Computed values

[revPBE] Ni-Cu compound Ni3Cu [I4/mmm, tetragonal]: magnetic moment = 0.40 μB/atom
[MEAM (force field)] Fe-Co-Ni compound Fe2Co3Ni3 [P4mm, tetragonal], -1.5% [110] uniaxial strain: energy relative to the unstrained cell = 2.180 meV/atom, uniaxial stress, positive in tension = -4.234 GPa
[DFT (PBE)] As2 Ga3 P1 [I-4m2, tetragonal], lattice fixed to that of Al3PAs2: lowest optical phonon at the zone centre (negative if imaginary) = 72.59 cm⁻¹
[r2SCAN meta-GGA] zinc indium aluminum oxide (ZnInAlO4) [Imma, orthorhombic], -1.5% [010] uniaxial strain: volume = 11.0 Å³/atom
[DFT (PBE)] CsSe2O6 [Fd-3m]: bulk modulus = 109 GPa
[r2SCAN meta-GGA] manganese(IV) oxide [P42nm, tetragonal], under 12 GPa: volume = 8.8 Å³/atom [lab value: MnO2 (P42/mnm) at ambient pressure: volume 9.26 Å³/atom (diffraction)]
[r2SCAN meta-GGA] Ti2Pt2GeSi [P-4m2], +1.5% biaxial strain in the (001) plane: theoretical smallest direct gap = 1.052 eV
[rev-vdW-DF2] ordered W0.5Mo0.5Te2 [P-6m2, hexagonal], under 6 GPa: lowest optical phonon at the zone centre (negative if imaginary) = 39.24 cm⁻¹